Calculations on ZrFe₃Co₂ (Imm2, no. 44) with EAM (force field) yield a G_VRH of 79.84 GPa, a Young's modulus (Voigt–Reuss–Hill average) of 211.3 GPa, a maximum zone-centre phonon frequency ω_max of the modelled cell of 462.4 cm-1, a Hill-averaged Poisson ratio of 0.324, a longitudinal wave velocity of the polycrystalline aggregate of 6.084 km s⁻¹ and a transverse sound velocity vt of the polycrystalline aggregate of 3.107 km s⁻¹.
Calculations on Mg3AgCu2 (P4/mmm) with HSE06 yield a formation enthalpy of -0.1 eV/atom.
Calculations on ScSb₃SeTe₅ (R3m, no. 160) with r2SCAN+D3(BJ) (remark: without LO-TO splitting) yield an ω_max(Γ) of 237 cm-1.
Calculations on YAlO3 (Imma) with HSE06+BSE yield a n at 589 nm including e–h interaction of 2.066. When YAlO3 (Pnma) is measured, the refractive index is 1.95.
With HSE06+BSE, we obtain for B8 BaO a n at 589 nm including e–h interaction of 2.102. In the lab, BaO (rock-salt, Fm-3m) shows a refractive index of 1.98 (at 589 nm).
Calculations on CaSb2S4 (R-3m) with rev-vdW-DF2 yield a direction-averaged hole mass mh (harmonic mean) of 0.710 m_0, a G_VRH of 24.14 GPa, a Young's modulus (Voigt–Reuss–Hill average) of 59.78 GPa, a c11 of 93.35 GPa and a c12 of 27.76 GPa.
Calculations on In3Al2P5 (I-4m2) (+2% biaxial strain in the (001) plane) with rev-vdW-DF2 yield a calculated direct gap Eg,dir of 1.159 eV. Experiment gives In3Al2P5 (alloy, P63mc) a band gap of 2.23 eV (nanostructure, 300 K, photoluminescence).
With HISS, we obtain for Pd₃Au (I4/mmm, no. 139) (at 2 GPa) (remark: doubtful: it relaxed to a cell whose proportions differ from the given one's by over 8%) a softest optical mode frequency at q = 0 (negative if unstable) of 120.8 cm-1.
With PET-OMAD-S (machine-learned potential), we obtain for SbInTe3 (P21/m) a cell volume per atom of 31 Å³ per atom.
Calculations on Cs₂LiInCl₆ (P-3m1, no. 164) with vdW-DF-cx yield a calculated direct gap Eg,dir of 3.325 eV.
Calculations on Ti2Ag4Ni2B (I4/mmm) (on the lattice of Ti2Rh4Ni2B) with HISS yield a magnetization M of 0.4 μB per atom.
Calculations on Sr₆Bi₃IBr₂ (C2/m, no. 12) (+3% biaxial strain in the (001) plane) with PBEsol yield a cell volume per atom of 38 Å³ per atom.